DFT results

TaV3B4 (space group P-1) by r²SCAN → calculated energy gap 0.00 eV
Rb2LiAsF6 (space group Fm-3m) by PET-MAD-S 1.6+D3(BJ) (machine-learned potential) → V/N 14.3 Å³/atom
hafnium mononitride (space group F-43m) by DFT-LDA → density of states N(E) averaged over approximately EF ± 0.2 eV 0.325 states/eV per atom
K2Li4UO6 (space group P-3m1) by PBEsol+U+D3(BJ) (remark: doubtful) → hole effective mass (harmonic mean over directions) 2.210 m_e
GeSe3 (space group P21/m), -0.8% (001) biaxial strain by r2SCAN+rVV10 → a-axis lattice constant 5.599 Å, b-axis lattice constant 3.882 Å, c lattice constant 9.373 Å, mass per unit volume 5.257 g/cm³, average nearest-neighbor distance ⟨dNN⟩ 2.402 Å, minimum distance from Ge to its nearest neighbors 2.603 Å [experiment: unstrained GeSe3 (amorphous): density 4.355 g/cm³ (293 K)]
Ta4V6SnSi (space group P-3m1) by PET-OMat-S (machine-learned potential) → c44 77.59 GPa, Hill-averaged Poisson ratio 0.328, vL (polycrystal) 5.118 km s⁻¹, transverse sound velocity vt of the polycrystalline aggregate 2.587 km s⁻¹, Debye temperature from elastic constants 346.4 K
Nb5Ru (space group P4/mmm) by SCAN (remark: doubtful: it includes the strain energy of another functional's geometry) → formation energy per atom -0.15 eV per atom
SrTiH4 (space group R-3m), at 8 GPa by PBEsol+DMFT → long-time d-shell moment in the paramagnet (maximum over sites) 0.420 Bohr magnetons, maximum equal-time d-shell moment 1.728 Bohr magnetons, quasiparticle mass enhancement factor m*/mb 1.464
UNiGa (space group P-62m) by GGA-PBEsol → V/N 16.2 Å³/atom [experiment: volume 17.32 Å³/atom (diffraction)]
CaSe2 (space group C2/c) by r²SCAN → V/N 26.0 Å³/atom
Zn2HgS2Te (space group I-4m2) by HSE → calculated energy gap 1.41 eV
La4AgZn2Al (space group C2/m), atomic ordering with C2/m symmetry by HSE12s (remark: doubtful: it includes the strain energy of another functional's geometry) → configurational energy (R-3m ordering taken as zero) -1.761 meV/atom
CrCo3 (space group Pm-3m) by DFT-LDA → calculated energy gap 0.00 eV
C10Br8N2 (space group P21/c), at 2 GPa by DFT-LDA (remark: doubtful) → hole effective mass (harmonic mean over directions) 2.162 m_e
Nb2Se3 (space group P21/m), +2.4% (100) biaxial strain by HSE → V/N 20.8 Å³/atom [experiment: unstrained Nb2Se3 (P21/m): volume 20.02 Å³/atom (diffraction)]
stannous oxide (space group Pca21) by HSE → electron effective mass m* 0.46 m_e
CaInBr3 (space group R3m) by GGA-PBEsol → modulus of rigidity (Hill average) 7.83 GPa, polycrystalline Young's modulus (Hill) 20.50 GPa, c11 29.10 GPa, c12 12.19 GPa, c13 13.94 GPa
NbGeO4 (space group I-4), on the lattice of VGeO4 by r²SCAN (remark: doubtful: two programs disagree under PBEsol) → average of the 4 shortest interatomic distances from the Nb site 1.888 Å
PbMg3SeTe3 (space group Pmm2) by PBEsol+D3(BJ) → electron effective mass m* 0.48 m_e
C3H9Br2ISe (space group C2/c) by GGA-PBEsol (remark: without LO-TO splitting) → maximum zone-center phonon frequency (no LO-TO splitting) 3089 cm⁻¹
ScTiCu (space group P-62m) by PBEsol+DMFT → long-time d-shell moment in the paramagnet (maximum over sites) 0.477 Bohr magnetons, maximum equal-time d-shell moment 1.748 Bohr magnetons, quasiparticle mass enhancement factor m*/mb 1.269
VSn4S10 (space group P-3m1) by r2SCAN+rVV10 (remark: doubtful: it includes the strain energy of another functional's geometry) → formation energy per atom -0.64 eV per atom
C6H6N4O2 (space group P-1), at 4 GPa by r2SCAN+D3(BJ)-ATM → electron effective mass m* 2.16 m_e
C12H10AgN12 (space group P-1) by mTASK → density of states N(E) averaged over approximately EF ± 0.4 eV 0.080 states/eV per atom